Calculated properties

formula & space group & case & theory & remark & result & experimental value \\
\hline
silver (Ag) & Fm$\bar{3}$m, #225 & - & GGA-PBEsol & - & lattice constant a 4.055 Å; density 10.75 g/cm³; mean distance to the nearest neighbour 2.867 Å & a = 4.09 Å (fcc, 300 K, derived from recommended density), density 10.5 g/cm³ (pure) \\
AlInO$_3$ & R3c, #161 & - & r2SCANh & - & calculated smallest direct gap 3.945 eV & - \\
hafnium silicate (HfSiO$_4$) & F$\bar{4}$3m, #216 & ε$_{biax}$ = +1% in the (111) plane & GGA-PBEsol & doubtful & hole mass (harmonic mean over directions) 1.808 m_e & - \\
W$_3$Ge$_2$Si$_4$ & Cm, #8 & - & DFT-LDA & - & volume 13.6 Å³/atom & - \\
Li$_4$Cl$_3$Br & P4/mmm, #123 & - & GGA-PBEsol & - & hole mass (harmonic mean over directions) 0.660 m_e & - \\
Ti$_2$Co$_3$Ag & R$\bar{3}$m, #166 & - & MACE-MPA-0 (machine-learned potential) & - & bulk modulus 153 GPa & - \\
AuYS$_2$ & P3m1, #156 & - & PBE+D3(BJ) & - & density 6.169 g/cm³; mean distance to the nearest neighbour 2.580 Å; lattice constant a 4.395 Å; lattice constant c 5.631 Å; mean distance from the Y site to its 4 nearest neighbours 2.618 Å & - \\
KNaH$_2$O$_2$ & Pm, #6 & - & PBE+D3 & - & calculated band gap 2.94 eV & - \\
Ga3V3N8 & P-6 & - & DFT-LDA & - & density of states within about 0.4 eV of the Fermi level 0.154 states/eV per atom & - \\
SiO2 & Fd-3m & -1% biaxial strain in the (110) plane & HSE06 hybrid DFT & - & calculated smallest direct gap 7.114 eV & unstrained SiO2 (P42/mnm): optical gap 8.75 eV (single crystal, 290 K, optical absorption threshold) \\
YAu2Tl & Fm-3m & at 1.5 GPa & r2SCAN meta-GGA & without LO-TO splitting & top optical phonon 129 cm-1 & - \\
InAlCO & P3m1, #156 & - & GGA-PBEsol & - & lattice constant a 3.419 Å; lattice constant c 5.403 Å; density 5.156 g/cm³; mean distance to the nearest neighbour 1.993 Å; shortest distance from Al to its first shell of neighbours 1.915 Å; longest distance from Al to its first shell of neighbours 2.017 Å & - \\